Calculated properties

Q: What does PBEsol give for CaZnBiF (space group P4/nmm) (remark: without LO-TO splitting)?
A: The highest zone-center phonon frequency is 248 cm-1.

Q: What does AM05 give for PbSi5Ge6 (space group P3m1) (+2% strain applied along the [0001] axis)?
A: The density of states within about 0.4 eV of the Fermi level is 0.136 states/eV per atom, the energy relative to the unstrained cell is 2.452 meV/atom and the uniaxial stress, positive in tension is 1.821 GPa.

Task: estimate the PET-OMat-S (machine-learned potential) result for MnCoNi2 (space group Pmmm).
Answer: volume 11 Å³/atom

Q: What does PBEsol give for rutile germanium dioxide (space group P4_2/mnm) (+1% strain applied along the [100] axis)?
A: The static dielectric constant is 14.
Experimentally, unstrained GeO2 (P42/mnm) has a static permittivity of 14.5 (single crystal, in the basal plane, infrared reflectance).

Q: What does PBE give for sodium ferrite (space group C2/m) (-0.75% (001) biaxial strain)?
A: The volume is 11 Å³/atom.
Measurements on unstrained NaFeO2 (Pna21) find a volume of 13.60 Å³/atom (diffraction).

Q: What does r²SCAN give for Mo3InTe3 (space group P6_3/m)?
A: The volume is 26 Å³/atom.

Task: estimate the LDA result for Ga3AsSb2 (space group I-4m2) (-3% biaxial strain in the (001) plane) (remark: doubtful: so small a gap may close between the k-points).
Answer: computed band gap 0.0 eV

Task: estimate the optB88-vdW result for BiGaN2 (space group R-3m).
Answer: lowest optical phonon at the zone centre (negative if imaginary) -136.8 cm⁻¹